First-principles data

| Crystal | Space group | System | Theory | Remark | Result | experiment |
|---|---|---|---|---|---|---|
| gamma-Si3N4 | Fd-3m | In substituting for Si (6-fold site), 1 in 12 | r2SCAN meta-GGA | doubtful: the moment doesn't fit the electron count, so bands are partly filled on this k-mesh | computed width of the largest electronic gap close to EF 2.381 eV; computed energy of the lowest unoccupied state relative to the highest occupied state 0.000 eV | undoped Si3N4 (Fd-3m): band gap = 5.05 eV |
| Be3CdS3Se | P3m1, #156 | neutral Be interstitial, 32-atom cell | PW91 | - | computed width of the largest electronic gap close to EF 1.116 eV; computed energy of the lowest unoccupied state relative to the highest occupied state 0.432 eV | - |
| Ag3AsS3 (silver orthothioarsenite) | R3c, #161 | - | HSE06@PBE | - | computed width of the largest electronic gap close to EF 1.663 eV; computed energy of the lowest unoccupied state relative to the highest occupied state 1.663 eV | optical gap = 2.01 eV (with the transitions taken as indirect, at an unstated temperature, from a Tauc plot) |
| Na2BaS2 | P-3m1, #164 | neutral S vacancy, 30-atom cell | DFT (PBE) | - | computed width of the largest electronic gap close to EF 1.861 eV; computed energy of the lowest unoccupied state relative to the highest occupied state 0.865 eV | - |
| ZrSi5C6 | R3, #146 | - | DFT (PBE) | - | computed width of the largest electronic gap close to EF 1.130 eV; computed energy of the lowest unoccupied state relative to the highest occupied state 1.130 eV | - |
| Sn4GeSeTe4 | Cm, #8 | neutral Se antisite on the Sn site (site 4 of 4), 30-atom cell | HSE06 hybrid DFT | - | computed width of the largest electronic gap close to EF 0.222 eV | - |
| Al3In2As5 | R3m, #160 | - | RPBE | - | computed width of the largest electronic gap close to EF 0.727 eV; computed energy of the lowest unoccupied state relative to the highest occupied state 0.727 eV | - |
| Mo4S7Se | P3m1, #156 | - | HSEsol | - | computed width of the largest electronic gap close to EF 1.087 eV; computed energy of the lowest unoccupied state relative to the highest occupied state 1.087 eV | - |
| Li2WO4 (dilithium tungstate) | Fd-3m, #227 | - | HSE06@PBE | - | computed width of the largest electronic gap close to EF 6.561 eV; computed energy of the lowest unoccupied state relative to the highest occupied state 6.561 eV | Li2WO4 (R-3): optical gap = 4.1 eV (direct-transition Tauc fit, Kubelka-Munk Tauc plot) |
| normal spinel dimagnesium titanate | - | - | DFT-LDA | - | computed width of the largest electronic gap close to EF 4.402 eV; computed energy of the lowest unoccupied state relative to the highest occupied state 4.402 eV | - |
| SnGe5N8 | Pm, #6 | - | r2SCAN meta-GGA | - | computed width of the largest electronic gap close to EF 2.012 eV; computed energy of the lowest unoccupied state relative to the highest occupied state 2.012 eV | - |
| monoclinic BiVO4 | C2/c | Pb substituting for Bi, 1 in 4 | MS2 | - | computed width of the largest electronic gap close to EF 1.868 eV; computed energy of the lowest unoccupied state relative to the highest occupied state 0.000 eV | - |
| H2CdO2 | - | two-dimensional structure | r2SCAN meta-GGA | - | computed width of the largest electronic gap close to EF 2.811 eV; computed energy of the lowest unoccupied state relative to the highest occupied state 2.811 eV | - |
| As2S3 (diarsenic trisulfide) | C2/m, #12 | Si replacing As (6-fold site), 1 in 12 | r²SCAN+D3(BJ) | - | computed width of the largest electronic gap close to EF 0.792 eV; computed energy of the lowest unoccupied state relative to the highest occupied state 0.000 eV | undoped As2S3 (phase not stated): optical gap = 2.5 eV (single crystal, 298 K, approximate one-photon absorption edge) |
| CdZn2S2Se | Imm2 | - | HSE06@PBE | - | computed width of the largest electronic gap close to EF 2.246 eV; computed energy of the lowest unoccupied state relative to the highest occupied state 2.246 eV | - |
| Ga4Se3S | P3m1 | neutral Se vacancy (site 3 of 3), 32-atom cell | r²SCAN+D4 | - | computed width of the largest electronic gap close to EF 0.465 eV; computed energy of the lowest unoccupied state relative to the highest occupied state 0.465 eV | - |
| ZrCl4 (zirconium chloride) | P-1, #2 | - | HSE06@PBE | - | computed width of the largest electronic gap close to EF 5.179 eV; computed energy of the lowest unoccupied state relative to the highest occupied state 5.179 eV | - |
| InCu7O4 | P2/m | neutral O vacancy (3-fold site), 24-atom cell | HSE06 hybrid DFT | - | computed width of the largest electronic gap close to EF 0.734 eV; computed energy of the lowest unoccupied state relative to the highest occupied state 0.734 eV | - |
| AlGa2ScN4 | P-42m, #111 | C replacing N, 6.25% C | DFT (PBEsol) | - | computed width of the largest electronic gap close to EF 1.398 eV; computed energy of the lowest unoccupied state relative to the highest occupied state 0.863 eV | - |
| Ge3Si4 | P1, #1 | neutral Si antisite on the Ge site (site 1 of 6), 28-atom cell | GFN1-xTB (tight binding) | - | computed width of the largest electronic gap close to EF 0.318 eV; computed energy of the lowest unoccupied state relative to the highest occupied state 0.318 eV | - |
| Al2GaPAs2 | P3m1, #156 | neutral As vacancy (next to 4 Al), 24-atom cell | HSE06+D3(BJ) | - | computed width of the largest electronic gap close to EF 0.485 eV; computed energy of the lowest unoccupied state relative to the highest occupied state 0.000 eV | - |
| CdCl2-type nickel dichloride | - | Se replacing Cl, under -4.5% of biaxial strain in the (0001) plane, 4.17% Se | PBE+D3(BJ) | - | computed width of the largest electronic gap close to EF 0.528 eV; computed energy of the lowest unoccupied state relative to the highest occupied state 0.000 eV | undoped NiCl2 (R-3m): band gap = 4.7 eV |
| RbCOF3 (rubidium trifluoromethanolate) | P2_1/c, #14 | - | B3LYP+D4 | - | computed width of the largest electronic gap close to EF 8.501 eV; computed energy of the lowest unoccupied state relative to the highest occupied state 8.501 eV | - |
| SnSiC2 | P3m1, #156 | - | DFT (PBEsol) | - | computed width of the largest electronic gap close to EF 0.670 eV; computed energy of the lowest unoccupied state relative to the highest occupied state 0.670 eV | - |
| Mo2SeTe3 | P3m1, #156 | - | r2SCAN meta-GGA | - | computed width of the largest electronic gap close to EF 0.702 eV; computed energy of the lowest unoccupied state relative to the highest occupied state 0.702 eV | - |
| Al2PAs | R3m, #160 | Ga replacing Al (next to 4 As), 1 in 16 | DFT (PBE) | - | computed width of the largest electronic gap close to EF 1.332 eV; computed energy of the lowest unoccupied state relative to the highest occupied state 1.332 eV | - |
| Al3In2P4As | Cm, #8 | Hf replacing In, 1 in 6 | DFT-LDA | doubtful: the moment doesn't fit the electron count, so bands are partly filled on this k-mesh | computed width of the largest electronic gap close to EF 1.208 eV; computed energy of the lowest unoccupied state relative to the highest occupied state 0.000 eV | - |
| MoSeTe | P-6m2, #187 | - | HSE06@PBE | - | computed width of the largest electronic gap close to EF 0.955 eV; computed energy of the lowest unoccupied state relative to the highest occupied state 0.955 eV | - |
| Mg2ZnSTe2 | P3m1 | neutral Te vacancy (next to 4 Mg), 24-atom cell | HSE06@PBE | - | computed width of the largest electronic gap close to EF 0.913 eV; computed energy of the lowest unoccupied state relative to the highest occupied state 0.913 eV | - |
| β-GaS | P63/mmc | Cd substituting for Ga, under -2.25% of biaxial strain in the (0001) plane, 1 in 16 | DFT-LDA | - | computed width of the largest electronic gap close to EF 1.367 eV; computed energy of the lowest unoccupied state relative to the highest occupied state 0.000 eV | undoped GaS (layered hexagonal, P63/mmc): band gap = 2.52 eV (photoconductivity spectroscopy) |
| LiCl (lithium chloride) | R-3m, #166 | under +1% of biaxial strain in the (111) plane | optB86b-vdW | - | computed width of the largest electronic gap close to EF 6.446 eV; computed energy of the lowest unoccupied state relative to the highest occupied state 6.446 eV | unstrained LiCl (rock salt, Fm-3m): band gap = 9.4 eV (mostly low-temperature values) |
| SrHBr (strontium hydride bromide) | P4/nmm, #129 | Cl replacing Br, 1 in 16 | DFT (PBE) | - | computed width of the largest electronic gap close to EF 3.853 eV; computed energy of the lowest unoccupied state relative to the highest occupied state 3.853 eV | - |